Simulation summary

Q: What does r²SCAN0 give for orthorhombic GaBiS2Te [Imm2]?
A: The calculated smallest direct gap is 2.809 eV.

Task: estimate the HSE06@PBE result for La3YO6 [P3m1] (-1% uniaxial strain along [1-100]).
Answer: calculated smallest direct gap 5.944 eV

Task: estimate the HSE06@PBE result for Cd2SeTe [P3m1] (at 4 GPa).
Answer: calculated smallest direct gap 1.105 eV

Q: What does mBJ give for monoclinic ordered In0.5Al0.5P0.5As0.5 [Pm]?
A: The calculated smallest direct gap is 1.770 eV.

Q: What does LDA give for orthorhombic ordered Mg0.25Cd0.75S [Amm2] (under uniaxial strain of -4.5% in the [001] direction)?
A: The calculated smallest direct gap is 1.131 eV.

Q: What does r2SCAN give for cubic lanthanum aluminate [Pm-3m]?
A: The calculated smallest direct gap is 4.014 eV.
Experiment gives LaAlO3 (R-3c) a band gap of 5.6 eV (single crystal, optical measurement).

Task: estimate the HSE06 result for cubic SnHfSr2O6 [Fm-3m].
Answer: calculated smallest direct gap 5.751 eV

Q: What does PBEsol give for monoclinic GeSi5 [Cm]?
A: The calculated smallest direct gap is 0.405 eV.

Task: estimate the PBE0 result for Sr2ZrTiO6 [P4/mmm].
Answer: calculated smallest direct gap 4.674 eV

Task: estimate the WC result for a nanosheet of ordered InSe0.5S0.5 (biaxial strain ε∥ = +1.2%).
Answer: calculated smallest direct gap 1.620 eV

Task: estimate the HSE06@PBE result for tetragonal ordered Zn2Sn0.5Si0.5O4 [I-4] (lattice fixed to that of Zn4GeSiO8).
Answer: calculated smallest direct gap 3.862 eV

Task: estimate the HSEsol result for rhombohedral LaSb5O12 [R-3m] (-1.2% equibiaxial strain in (0001)).
Answer: calculated smallest direct gap 4.709 eV

Q: What does PBE give for cubic TaPb2BiO6 [Fm-3m]?
A: The calculated smallest direct gap is 0.976 eV.

Q: What does HSE06@PBE give for Li3Bi [P63/mmc] (+2.4% uniaxial strain along [11-20])?
A: The calculated smallest direct gap is 1.446 eV.

Q: What does PBEsol give for trigonal ordered Sn0.25Ge0.25Si0.5O2 [P3] (at 4 GPa)?
A: The calculated smallest direct gap is 3.093 eV.

Q: What does vdW-DF-C09 give for double perovskite ReNaBa2O6 (lattice fixed to that of Ba2InReO6)?
A: The calculated smallest direct gap is 1.956 eV.

Q: What does PBE give for tetragonal silica [P41212] (at 4 GPa)?
A: The calculated smallest direct gap is 5.921 eV.
Experiment gives SiO2 (P42/mnm) at ambient pressure an optical gap of 8.75 eV (single crystal, 290 K, optical absorption threshold).

Task: estimate the PBE result for tetragonal ordered W0.5Mo0.5O3 [P4/n] (+0.5% equibiaxial strain in (001)).
Answer: calculated smallest direct gap 0.409 eV

Task: estimate the HSE06 result for Ge2Si [Pmn21].
Answer: calculated smallest direct gap 1.146 eV

Q: What does LDA give for B1 magnesium selenide?
A: The calculated smallest direct gap is 2.389 eV.
Experimentally, MgSe (zincblende, F-43m) has a band gap of 4.0 eV.

Task: estimate the LDA result for zinc aluminate spinel [Fd-3m].
Answer: calculated smallest direct gap 4.233 eV

Task: estimate the r2SCAN result for HfSnO4 [Pnc2].
Answer: calculated smallest direct gap 3.677 eV

Q: What does PBE give for Mg3ZnO4 [P4/mmm]?
A: The calculated smallest direct gap is 3.584 eV.

Q: What does HSE06@PBE give for hexagonal La2O3 [P-3m1] (+1.6% biaxial strain in the (0001) plane, other dimensions held)?
A: The calculated smallest direct gap is 5.875 eV.
When La2O3 (C-form, Ia-3) is measured, the optical gap is 5.6 eV (film, onset of strong absorption, UV absorption edge).